Calculated properties

r2SCAN meta-GGA gives tetragonal K2Mg(O2)2 [No. 122] a density of 2.70 g/cm³, an energy above competing phases of 166 meV/atom and a cohesive energy of 3.54 eV/atom. r2SCAN meta-GGA gives triclinic Na2Mo3Se4 [No. 2] a density of 5.75 g/cm³, an energy above competing phases of -5 meV/atom and a cohesive energy of 4.10 eV/atom. r2SCAN+rVV10 predicts that orthorhombic CdSiN2 [No. 33] has a density of 5.94 g/cm³, an energy above competing phases of -3 meV/atom and a cohesive energy of 4.73 eV/atom. r2SCAN meta-GGA predicts that monoclinic Li2SnO3 [C2/c] has a density of 5.03 g/cm³, an energy above competing phases of -45 meV/atom and a cohesive energy of 4.55 eV/atom. Measurements on it find a density of 4.98 g/cm³ (β, single crystal, X-ray density, X-ray diffraction). r2SCAN+rVV10 predicts that Mg4HfTi3N8 [R-3m] has a bulk modulus of 214 GPa. r2SCAN meta-GGA predicts that the orthorhombic CdZn2S3(100) surface [No. 36] has an ionization potential of 6.52 eV. r2SCAN+rVV10 gives Ac4PoTe5 [P21/c] a shear modulus of 24 GPa and a Young's modulus of 61 GPa. r2SCAN meta-GGA gives trigonal FeCoPt7 [No. 149] a density of 18.60 g/cm³, an energy above competing phases of 33 meV/atom, a cohesive energy of 5.63 eV/atom and a states at Fermi level of 0.85 per eV per atom. r2SCAN+rVV10 predicts that triclinic ordered KBiTe0.8S1.2 [No. 2] has a density of 5.32 g/cm³, an energy above competing phases of 33 meV/atom and a cohesive energy of 3.12 eV/atom. r2SCAN+rVV10 gives the tetragonal AlSbO4(100) surface [No. 109] a semilocal ionisation energy of 8.22 eV and a semilocal electron affinity of 5.83 eV. HSE06, as a correction to r2SCAN+rVV10 predicts that the (001) surface of Hg2Zn5Al2Se6S4 [P-4m2] has an ionisation energy by HSE06 at the most stable face of 7.34 eV and an electron affinity by HSE06 of 5.85 eV. r2SCAN meta-GGA gives MgZnS2 [R3m] (no spin) a volume of 21.1 Å³/atom. r2SCAN meta-GGA gives tetragonal W25CuSi49 [No. 107] a volume of 13.4 Å³/atom. r2SCAN+rVV10 predicts that the rhombohedral SrSn2As2(0001) surface [No. 166] has a surface energy of 0.35 J/m2. the study of doping limits (r2SCAN+rVV10, against HSE06's band edges) gives triclinic ordered ZnIn0.5Al1.5Se4 [No. 1] a n-type doping limit below the conduction-band bottom of 0.82 eV, a p-type doping limit above the valence-band top of 0.78 eV and a lower doping limit of 0.78 eV. vdW-DF-cx gives MoTe2 [P-62c] a formation energy of -0.24 eV/atom. When MoTe2 (P21/m) is measured, the formation enthalpy is -84 kJ/mol (powder, 298.15 K, quoted from O'Hare and Hope). r2SCAN+rVV10 predicts that tetragonal CaV2O6 [No. 139] has a magnetic moment of 0.00 μB/atom. r2SCAN meta-GGA predicts that LiB4 [I41/amd] has a density of 1.99 g/cm³, an energy above competing phases of 261 meV/atom, a cohesive energy of 5.24 eV/atom and a states at Fermi level of 0.09 per eV per atom. r2SCAN meta-GGA predicts that tetragonal ordered ZnGe0.5Si0.5N2 [No. 82] has a magnetic moment of 0.00 μB/atom. r2SCAN meta-GGA predicts that monoclinic CaCu5V2O12 [No. 5] (remark: the magnetic order is undecided) has a magnetic moment of 0.03 μB/atom. r2SCAN+D4 predicts that orthorhombic ScSeCl [No. 59] has a density of 3.54 g/cm³ and an energy above competing phases of 13 meV/atom. r2SCAN meta-GGA gives monoclinic V5S6 [No. 12] a largest atomic moment of 2.08 μB and a magnetisation of 0.00 T. r2SCAN+rVV10 gives orthorhombic CaAgMg2GaTe5 [No. 20] a magnetic moment of 0.00 μB/atom. r2SCAN meta-GGA gives tetragonal Pd3AlH [No. 127] a magnetic moment of 0.00 μB/atom.